Computed values

Hf₆In₅ (P6₃/mmc)
functional: r2SCAN meta-GGA
remark: doubtful: it includes the strain energy of another functional's geometry
formation energy from the elements: -0.20 eV/atom

Al₄P₃Sb (Amm2)
functional: GFN1-xTB (tight binding)
volume: 22.1 Å³ per atom

CsCl-type FeRh, (110) facet, t_film = 12.6 Å
functional: r2SCAN meta-GGA
electron work function: 4.82 eV

Al₈Te₂Se₃S₃ (P3m1)
functional: PBE+D3(BJ)
volume: 24.6 Å³ per atom

Al₂CS (R3m), (112̄0) facet, t_film = 10.4 Å
functional: r2SCAN meta-GGA
surface energy: 1.29 J/m^2

GaAl₃B₂N₆ (Cm)
functional: DFT (PBEsol)
lattice parameter a: 10.88 Å
b-axis length: 2.928 Å
unit-cell edge length c: 6.978 Å

Co₃NiSi₄ (R3)
functional: r2SCAN meta-GGA
mean density of states in a window of roughly ±0.4 eV centred on EF: 0.328 states/eV per atom

CdZn₄S₄Se (R3m), (112̄0) facet, t_film = 3.9 Å
functional: DFT (PBEsol)
remark: doubtful: it includes the strain energy of another functional's geometry
surface energy: 0.39 J/m^2

Al₂Cu (C2/m)
functional: EAM (force field)
volume: 13.5 Å³ per atom
experiment: Al2Cu (I4/mcm): volume = 14.96 Å³/atom (diffraction)

PtAu (P6̄m2)
functional: DFT (PBEsol)
mean density of states in a window of roughly ±0.2 eV centred on EF: 0.506 states/eV per atom
mean Fermi speed: 7.236 10⁵ m/s

R-Nb₂O₅ (C2/m), substitutional ruthenium on the niobium site, 12.5% Ru substitution
functional: DFT (PBEsol)
total spin moment ms of the cell: 3 Bohr magnetons
max. atomic spin moment ms: 1.187 Bohr magnetons

BaCu₂As₂ (I4/mmm), (101) facet, t_film = 11.8 Å
functional: MS2
electron work function: 4.40 eV

CePt₂Si₂ (P4/nmm)
functional: DFT (PBEsol)
lattice parameter a: 4.204 Å
unit-cell edge length c: 9.755 Å
density: 11.29 g/cm3
nearest-neighbor distance averaged over all atoms: 2.572 Å
closest atom–atom distance: 2.390 Å
experiment: a = 4.25, c = 9.8 Å (powder)

Y₄AgHg₂In (R3̄m), (112̄0) facet, t_film = 7.8 Å
functional: DFT-LDA
mean density of states in a window of roughly ±0.2 eV centred on EF: 1.106 states/eV per atom

SnSi₃Ge₄ (P1), neutral silicon-on-germanium antisite defect (site 6 of 8), simulation box of 32 atoms
functional: DFT (PBE)
avg. 1NN radial relaxation around the defect (+ outward, − inward): -0.041 Å
largest displacement of a host atom: 0.046 Å

Cd₄HgSSe₄ (R3m)
functional: DFT (PBEsol)
K0: 53 GPa

Ga₂Al₄As₃Sb₃ (Pm)
functional: HSE06 hybrid DFT
calculated band-gap energy: 1.24 eV

CsCl-type CoFe, (110) facet, t_film = 7.9 Å
functional: DFT (PBEsol)
mean density of states in a window of roughly ±0.2 eV centred on EF: 0.658 states/eV per atom
degree of spin polarisation around EF: -59.84 %
max. atomic spin moment ms: 2.848 Bohr magnetons

BaZrO3 (I4/mcm), (100) surface, 9.0 Å film
functional: r2SCAN+D3(BJ)-ATM
surface energy: 1.49 J/m^2

Sn2SSeTe2 (P3m1), Cl substituting for Te (site 1 of 2), 1 in 8
functional: MACE-MPA-0 (machine-learned potential)
remark: doubtful: it includes the strain energy of another functional's geometry
substitution energy: -1.46 eV

CdZn₅O₆ (P3m1), substitutional silver on the zinc site (site 2 of 5), on 1 of 20 sublattice sites
functional: DFT (PBEsol)
remark: doubtful
total spin moment ms of the cell: 0.368 Bohr magnetons
max. atomic spin moment ms: 0.130 Bohr magnetons

HfTiC₂ (P4/mmm)
functional: DFT (PBEsol)
softest optical mode frequency at q = 0 (negative if unstable): 226.7 cm⁻¹

GaAlO₃ (R3̄), neutral aluminum-on-gallium antisite defect, 40-atom host supercell, chemical potentials taken from the elemental phases
functional: DFT-LDA
remark: doubtful: it includes the strain energy of another functional's geometry
E_f: -2.90 eV

CaH₄CdO₄ (P2/m), freestanding sheet, thickness of 3 layers
functional: revPBE+D3(BJ)
VBM depth below vacuum: 4.51 eV

HCdOCl (P6₃mc), substitutional bromine on the chlorine site, on 1 of 8 sublattice sites
functional: DFT (PBEsol)
remark: doubtful: it includes the strain energy of another functional's geometry
substitution energy: 0.33 eV

HfNbO₄ (Pmmn), (010) facet, t_film = 5.4 Å
functional: MACE-MPA-0 (machine-learned potential)
surface energy: 1.35 J/m^2

CsPbBr₃ (Pnma), (010) facet, t_film = 6.7 Å
functional: DFT-LDA
VBM depth below vacuum: 5.96 eV
experiment: CsPbBr3 (Pnma): ionisation energy = 5.91 eV (film, UPS)

YNi₂B₂C (I4/mmm), (100) facet, t_film = 3.5 Å
functional: DFT (PBE)
electron work function: 4.30 eV

Al3P2As (P3m1), Ge substituting for As, 1 in 4
functional: DFT (PBE)
lattice parameter a: 3.932 Å
unit-cell edge length c: 9.766 Å
mean distance between the dopant and its 4 nearest neighbours: 2.474 Å
ΔV/V (per-atom volumes): 0.356 %

D1a MoNi₄, (110) facet, t_film = 12.2 Å
functional: DFT-LDA
electron work function: 4.57 eV

stishovite (SiO₂), (110) facet, t_film = 14.8 Å
functional: r2SCAN meta-GGA
VBM depth below vacuum: 8.24 eV
experiment: SiO2 (amorphous): ionisation energy = 9.4 eV

Zr3Si3N8 (R3)
functional: DFT (PBE)
remark: doubtful: it includes the strain energy of another functional's geometry
formation energy from the elements: -1.09 eV/atom